rVV10 gives orthorhombic InNbO₄ (Cmcm, #63) a computed band gap of 3.17 eV. HISS predicts that orthorhombic TaNbN₂ (Pbcm, #57) (2 + 2 superlattice) has a computed band gap of 0.00 eV. r²SCAN+SOC predicts that hexagonal TaNbB₄ (P6/mmm, #191) (1 + 1 superlattice) has a computed band gap of 0.00 eV. Measurements on BiTaO4 (phase not stated) find a band gap of 2.7 eV. r²SCAN+rVV10 predicts that BiTaO4 (I41/amd) has a computed band gap of 3.30 eV. As measured, La2Se3 (I-43d) has a band gap of 2.3 eV. DFT-r2SCAN predicts that monoclinic La₂Se₃ (P2₁/m, #11) has a computed band gap of 1.14 eV. HSE03 predicts that a sheet of MnSeTe (two layers, parallel, Se over Se) has a computed band gap of 0.00 eV. LMBJ gives orthorhombic CsRb₃Pt₂Sb₄ (Amm2, #38) a computed band gap of 1.07 eV. Experimentally, Ga2Te3 (F-43m) has a band gap of 1.1 eV (298 K). TPSS gives tetragonal Ga₂Te₃ (I4₁md, #109) a computed band gap of 1.14 eV. HSEsol predicts that ZrVTe4 (P-3m1) (1 + 1 superlattice) has a computed band gap of 0.00 eV. Measurements on Cu3Sn (Cmcm) find a band gap of 0 eV (metallic, no gap). DFT (LDA) predicts that tetragonal Cu₃Sn (I4/mmm, #139) has a computed band gap of 0.00 eV. DFT-HSE06 gives tetragonal Ga₂VPO₈ (P4̄, #81) (2 + 2 superlattice) a computed band gap of 5.23 eV. As measured, NbS2 (phase not stated) has a band gap of 0 eV (a metal, no gap). HSE12s predicts that 1T-NbS2 (P-3m1) has a computed band gap of 0.00 eV.